YbPO4 (I41/amd) | revPBE+D3 | volume: 11.9 Å³ per atom; vs measured: volume 11.52 Å³/atom (diffraction)
rock-salt HfC (Fm-3m, No. 225) | HSEsol | lattice constant a: 4.612 Å; vs measured: a = 4.637 Å